Computed values

Calculations on Sc₂GaAlN₄ in R3m with PET-OMat-S (machine-learned potential) yield a lowest zone-centre optic mode frequency (negative when imaginary) of 102.7 cm⁻¹.
Calculations on rutile (titanium dioxide) with GGA-PBEsol yield a cell parameter a of 4.585 angstrom, a unit-cell parameter c of 2.938 angstrom, a mass density of 4.295 g/cc and an average distance from each atom to its closest neighbor of 1.941 angstrom. In experiments on TiO2 (P42/mnm), a = 4.587, c = 2.954 Å (rutile, low temperature) and the density is 4.17 g/cm³ (rutile, given as specific gravity).
Calculations on beta-silicon nitride ((0001) plane strained biaxially by -0.8%) with GGA-PBEsol yield an elastic strain energy of 2.418 meV per atom and an average in-plane stress (σ_xx + σ_yy)/2 (tensile > 0) of -4.484 GPa.
Calculations on TaSiC₂ in Pm ((001) plane strained biaxially by -1%) with MACE-MPA-0 (machine-learned potential) yield an elastic strain energy of 2.364 meV per atom and an average in-plane stress (σ_xx + σ_yy)/2 (tensile > 0) of -3.090 GPa.
With GGA-PBEsol, we obtain for In2GaP2As in P3m1 a V/N of 24.5 Å^3/atom.
With GGA-PBEsol, we obtain for HfTaReZn in F-43m a Fermi velocity averaged over the Fermi surface of 2.957 10⁵ m/s.
With GGA-PBE, we obtain for Fe₂BSb in P2₁ a V/N of 13.9 Å^3/atom.
Calculations on HfO₂ (hafnia) in P4₂/nmc ((001) plane strained biaxially by -3%) with GW (G₀W₀@PBE) yield a theoretical E_gap of 6.29 eV. Experiment gives unstrained HfO2 (phase not stated) a band gap of 5.8 eV (approximate value).
Calculations on Sc₂Ge₂Te₅ in P-3m1 (+2.4% biaxial strain parallel to (0001), zero out-of-plane strain) with HSE yield a theoretical lowest direct band-gap energy E_dir of 1.126 eV.
With GGA-PBE, we obtain for W₂ZrN₃ in P3m1 a V/N of 13.0 Å^3/atom.
Calculations on TaSi₂C₃ in P3m1 (uniaxially strained by -1.5% along [0001]) with GGA-PBE yield a near-Fermi-level density of states (DOS, window half-width ≈ 0.2 eV) of 0.365 states/eV per atom.
With GW (G₀W₀@PBE), we obtain for In2AlAs3 in I-4m2 (-3.6% biaxial strain in the (110) plane) a theoretical lowest direct band-gap energy E_dir of 0.777 eV.
With PBE+U, we obtain for RbCuFeF₆ in C2/c a formation energy of -2.52 eV atom⁻¹.
Calculations on ordered Mg₀.₇₅Zn₀.₂₅O in R-3m (at a pressure of 3 GPa) with GGA-PBEsol yield a V/N of 9.3 Å^3/atom.
Calculations on KBiTi₂O₆ in P4/mmm with PBE0 yield a theoretical lowest direct band-gap energy E_dir of 4.400 eV. In the lab, K0.5Bi0.5TiO3 (alloy, P4mm) shows an optical gap of 3.01 eV (ceramic, direct, (αhν)^2 plot, UV-visible Tauc plot).
Calculations on Ni₂MnGa in I4/mmm with GGA-PBEsol yield a cell parameter a of 3.731 angstrom, a unit-cell parameter c of 6.663 angstrom, a mass density of 8.667 g/cc, an average distance from each atom to its closest neighbor of 2.501 angstrom, a d_min(Ni–first shell) of 2.501 angstrom and a maximum distance from Ni to its first-shell neighbors of 2.638 angstrom. In the lab, it shows a = 3.852, c = 6.58 Å (non-modulated tetragonal martensite). In the lab, Ni2MnGa (L2_1, Fm-3m) shows a density of 8.14 g/cm³ (powder, 295 K, X-ray density from cell with a = 5.825 A, X-ray diffraction).
Calculations on Ca₂AuN in Fm-3m (at a pressure of 10 GPa) with GGA-PBE yield a V/N of 17.4 Å^3/atom. As measured, Ca2AuN (Cmcm) at ambient pressure has a volume of 19.89 Å³/atom (diffraction).
With r2SCAN+rVV10, we obtain for ScInO₃ in Cc (remark: doubtful: it includes the strain energy of another functional's geometry) a formation energy of -2.83 eV atom⁻¹.
With GGA-PBEsol, we obtain for tetragonal tin monoxide a near-Fermi-level density of states (DOS, window half-width ≈ 0.2 eV) of 0.041 states/eV per atom.
Calculations on Lu2ScAlO6 in I4/m (at 4 GPa) with r²SCAN yield a cell parameter a of 5.325 angstrom, a unit-cell parameter c of 7.578 angstrom, a mass density of 8.004 g/cc, an average distance from each atom to its closest neighbor of 1.956 angstrom, a d_min(O–first shell) of 1.808 angstrom and a maximum distance from O to its first-shell neighbors of 2.300 angstrom.
With GGA-PBEsol, we obtain for ordered In₀.₅Al₁.₅O₃ in Cm (-2.25% biaxial strain parallel to (100), zero out-of-plane strain) an average distance from each atom to its closest neighbor of 1.800 angstrom, a d_min(Al–first shell) of 1.738 angstrom and a maximum distance from Al to its first-shell neighbors of 2.007 angstrom.
Calculations on an isolated sheet of TiSe₂ (titanium diselenide) (in the GeSe₂ lattice) with rev-vdW-DF2 yield an E_vac − E_F of 5.46 eV.
With GGA-PBEsol, we obtain for BVO₄ in I-4 (uniaxially strained by +1.6% along [110]) a unit-cell parameter c of 7.253 angstrom, a mass density of 2.264 g/cc, an average distance from each atom to its closest neighbor of 1.500 angstrom, a d_min(O–first shell) of 1.460 angstrom, a maximum distance from O to its first-shell neighbors of 1.460 angstrom and an average transverse strain of 0.260 %.
Calculations on KLaCrO₃ in C2 ((001) plane strained biaxially by +0.8%) with GGA-PBEsol yield a V/N of 14.6 Å^3/atom.